HSE predicts that Al1 B4 N5 (R3m) has a computed smallest direct gap of 5.530 eV. r²SCAN gives Ga1 In1 Sc1 Y1 (P4mm) a resistivity times mean free path, ρλ (in the basal plane) of 18.10 10⁻¹⁶ Ω m² and a resistivity times mean free path, ρλ (along c) of 18.75 10⁻¹⁶ Ω m². SCAN+rVV10 gives Ag1 Cu1 F6 (P312) (under +3.6% shear between [11-20] and [1-100]) a largest spin moment on one atom of 1.067 μB. PET-OMat-S (machine-learned potential) gives In2 S1 (Cmcm) ((001) in-plane biaxial strain of -4.5%, no out-of-plane cell relaxation) an energy relative to the unstrained cell of 31.07 meV/atom and a mean in-plane stress, positive in tension of -5.067 GPa. MACE-MPA-0 (machine-learned potential) predicts that Cd3 O1 Se1 Te4 Zn3 (Cm) has an energy of formation of -0.51 eV per atom. GAM gives Cu1 Ge1 La1 Zn2 (Fmm2) a density of states within about 0.4 eV of the Fermi level of 0.458 states/eV per atom. rVV10 predicts that Ga1 Te3 Y1 (Cmc21) has an energy of formation of -0.81 eV per atom. r²SCAN predicts that Ge1 Sc2 Se4 (Fd-3m) (remark: without LO-TO splitting) has a top optical phonon of 281 cm⁻¹. TASK predicts that Ca3 O5 Si1 (P-43m) (remark: doubtful) has a hole mass (harmonic mean over directions) of 2.411 m_e. TASK predicts that In1 S2 Sc1 (R-3m) ((0001) in-plane biaxial strain of -1.5%, no out-of-plane cell relaxation) has a computed smallest direct gap of 1.985 eV. N12 predicts that PbS2 (I4/mcm) (on the lattice of PbSe2) has a computed band gap of 0.26 eV. HISS gives SnPb5Se6 (P-31m) a volume of 29.1 Å³ per atom. GGA-PBEsol gives Cd1 Mg2 Se4 Zn1 (Cm) a mean electron mass of 0.14 electron masses. DD-RSH-CAM predicts that Bi1 Cl6 Cs1 Cu2 (R-3) (at p = 0.5 GPa) has a computed smallest direct gap of 5.732 eV. HSE predicts that Ag1 Au1 Ba1 F6 (C2) (under +2.25% shear between [001] and [010]) has a lowest optical phonon at the zone centre (negative if imaginary) of 32.57 cm⁻¹. r²SCAN gives Ag1 Ca10 Cu1 (I4/mmm) ((110) in-plane biaxial strain of +2.4%) (remark: without LO-TO splitting) a top optical phonon of 180 cm⁻¹. GGA-PBEsol gives C1 Lu4 N1 O2 (I4/mmm) a volume of 13.0 Å³ per atom. HSE gives Cd2 Cs2 S1 Se2 (C2/m) (lattice parameters set to Rb2Cd2SSe2 values) a computed smallest direct gap of 2.487 eV. LDA predicts that Cu1 Ga1 Ir1 Pd1 (F-43m) has a density of states within about 0.2 eV of the Fermi level of 0.345 states/eV per atom and a mean Fermi velocity of 5.698 10⁵ m/s. DSH+SOC gives F3 La3 S1 Se2 (R32) (lattice parameters set to Y3Se2SF3 values) a computed smallest direct gap of 2.159 eV. GGA-PBEsol predicts that Ba2SrCu3O6 (C2/m) (+0.8% biaxial strain in the (100) plane) has a volume of 14.3 Å³ per atom. PET-OMat-S (machine-learned potential) predicts that Cu4 Sc1 Zn1 (F-43m) has a volume of 13.8 Å³ per atom. GGA-PBEsol gives Ge1 Ir4 Si1 (P4mm) a lowest optical phonon at the zone centre (negative if imaginary) of -45.82 cm⁻¹. GGA-PBEsol gives Co8 N1 (Fm-3m) (under +4.5% shear between [001] and [110]) a net moment of 1.22 μB per atom. r²SCAN gives H1 Na3 O4 Se1 (P-43m) a volume of 14.2 Å³ per atom. SG4 predicts that Hg2 Se1 Te1 (R3m) (remark: without LO-TO splitting) has a top optical phonon of 167 cm⁻¹. PET-OMat-S+D3(BJ) (machine-learned potential) gives Al4 Ga1 N5 (I4/m) (at p = 4 GPa) a volume of 8.3 Å³ per atom. GGA-PBEsol predicts that Se1 Zn1 (R3m) ((0001) in-plane biaxial strain of +1%) (remark: without LO-TO splitting) has a top optical phonon of 232 cm⁻¹. As measured, unstrained Se1 Zn1 (zinc blende, F-43m) has a highest zone-centre phonon of 205 cm⁻¹ (powder, 300 K, Raman scattering). HLE16 predicts that Ca1 Mg1 O4 Sr2 (Cmmm) (remark: doubtful) has a hole mass (harmonic mean over directions) of 1.090 m_e. PET-OMAD-S (machine-learned potential) predicts that O8 Pb1 Si2 Sn1 (P2/m) has a bulk modulus of 216 GPa. GW (G0W0@HSE06) gives Cd1 S2 Zn1 (P3m1) a computed band gap of 2.93 eV. r²SCAN predicts that Cd1 Hg1 S1 Te1 (R3m) ((10-10) in-plane biaxial strain of -1.2%) (remark: without LO-TO splitting) has a top optical phonon of 286 cm⁻¹.